{"compound": "Nb2LiNaSe4", "space_group": "P-3m1, #164", "system": "neutral Na vacancy, cell size N_atoms = 32", "method": "DFT-HSE06", "theoretical max. energy gap near EF [eV]": 0.894, "theoretical E_LUMO − E_HOMO [eV]": 0.000}
{"compound": "L12 Ir3Ti(111) surface", "space_group": "Pm-3m, #221", "system": "11.1 Å thick layer", "method": "OFR2", "work function [eV]": 5.0}
{"compound": "Ga3Pt3Mg(10-11) surface", "space_group": "R-3, #148", "system": "11.0 Å thick layer", "method": "DFT-PBEsol", "work function [eV]": 4.6}
{"compound": "orthorhombic Cu3AsS4", "system": "Pb replacing Cu (site 1 of 2), 1/12 substitution", "method": "DFT-HSE06", "remark": "doubtful", "theoretical max. energy gap near EF [eV]": 0.667, "experiment": "undoped Cu3AsS4 (Pmn21): band gap 1.24 eV"}
{"compound": "InAg3Mg2(10-10) surface", "space_group": "P-3m1, #164", "system": "16.2 Å thick layer", "method": "DFT-r2SCAN", "mean nearest-neighbour distance [angstrom]": 2.809, "film thickness (nucleus to nucleus) [angstrom]": 14.37, "minimum nearest-neighbour distance [angstrom]": 2.723}
{"compound": "PtSnSe4", "space_group": "P-3m1, #164", "system": "Bi replacing Se (site 4 of 4), 1/24 substitution", "method": "HSE06+D3(BJ)", "DOS within ~0.4 eV of EF [states/eV per atom]": 0.191}
{"compound": "NiPt3W(110) surface", "space_group": "C2/c, #15", "system": "8.4 Å thick layer", "method": "WC", "DOS within ~0.2 eV of EF [states/eV per atom]": 0.999}
{"compound": "Ga2Pd7Sc(100) surface", "space_group": "I4/mmm, #139", "system": "6.0 Å thick layer", "method": "DFT-PBEsol", "DOS within ~0.2 eV of EF [states/eV per atom]": 0.415}